Within HSE06+D3, C18H10Cl2As2 [No. 14] is found to have a volume per atom of 12.8 A^3/atom.
NbCs3O4 [No. 44] ((001) biaxial strain, ε = -0.75%) was studied in GGA-PBEsol, where its volume per atom equals 25.2 A^3/atom.
Within PET-OMat-S (machine-learned potential), CuSc2Hf [No. 123] is found to have a volume per atom of 20.2 A^3/atom.
NiH3 [No. 167] was studied in r²SCAN, where its volume per atom equals 6.4 A^3/atom.
Ti6CoPd [Pm-3] was studied in r²SCAN, where its volume per atom equals 15.3 A^3/atom.
Al2Co [No. 225] was studied in GGA-PBEsol, where its volume per atom equals 14.8 A^3/atom.
PdNiSrSi [No. 187] was studied in r²SCAN, where its volume per atom equals 19.8 A^3/atom.
Pt4Cu3Al [I4/mmm] (+1% biaxial strain in the (001) plane) was studied in EAM (force field) (remark: doubtful: it relaxed to a cell whose proportions differ from the given one's by over 8%), where its volume per atom equals 13.4 A^3/atom.
Within r²SCAN, Ru4HfGe3 [No. 47] is found to have a volume per atom of 14.4 A^3/atom.
In the lab, C4H5ClN2O4 (P21/c) at ambient pressure shows a volume of 10.63 Å³/atom (294 K, diffraction). Within HSE06+D3, C4H5ClN2O4 [P21/c] (at 6 GPa) is found to have a volume per atom of 8.4 A^3/atom.
Within N12, WCoGe [Pnma] is found to have a volume per atom of 13.1 A^3/atom.
Within GGA-PBEsol, ZrCuNaSe3 [No. 63] is found to have a volume per atom of 21.3 A^3/atom.
Within PET-MAD-S 1.6 (machine-learned potential), SnZnBeGeP4 [No. 39] is found to have a volume per atom of 20.1 A^3/atom.
Experiment gives InAs (F-43m) at ambient pressure a volume of 27.79 Å³/atom (diffraction). Within MS1, rock-salt InAs [Fm-3m] (at 3 GPa) is found to have a volume per atom of 22.0 A^3/atom.
V5Si [No. 65] ((001) biaxial strain, ε = -1%) was studied in GGA-PBEsol, where its volume per atom equals 12.7 A^3/atom.
Within PET-OMat-S (machine-learned potential), Ag2Pd3 [No. 123] ((001) biaxial strain, ε = -1%) is found to have a volume per atom of 16.1 A^3/atom.
Na3TeF [No. 221] ((001) biaxial strain, ε = +0.5%) was studied in LDA, where its volume per atom equals 19.3 A^3/atom.
Within MACE-MPA-0 (machine-learned potential), Al5N2PAs2 [No. 160] (R3m atomic arrangement with 40% mixed pairs) is found to have a volume per atom of 17.1 A^3/atom.
Within PET-OMat-S (machine-learned potential), In2Co2Y3La [No. 8] ((001) biaxial strain, ε = -1%) is found to have a volume per atom of 24.5 A^3/atom.
Within PET-OMAD-S (machine-learned potential), Rh8Ru [No. 139] ((001) biaxial strain, ε = -1%) is found to have a volume per atom of 13.3 A^3/atom.
AlB3P4 [No. 160] was studied in r²SCAN, where its volume per atom equals 13.7 A^3/atom.
Lu3O [No. 193] was studied in PET-OMat-S (machine-learned potential), where its volume per atom equals 21.7 A^3/atom.
When C3H5N3O4 (Cc) at ambient pressure is measured, the volume is 9.47 Å³/atom (173 K, diffraction). C3H5N3O4 [No. 9] (external pressure of 6 GPa) was studied in rVV10, where its volume per atom equals 7.8 A^3/atom.
In experiments on Ge (Fd-3m), the volume is 22.64 Å³/atom (298 K, diffraction). 4H-germanium was studied in Tersoff (force field), where its volume per atom equals 22.6 A^3/atom.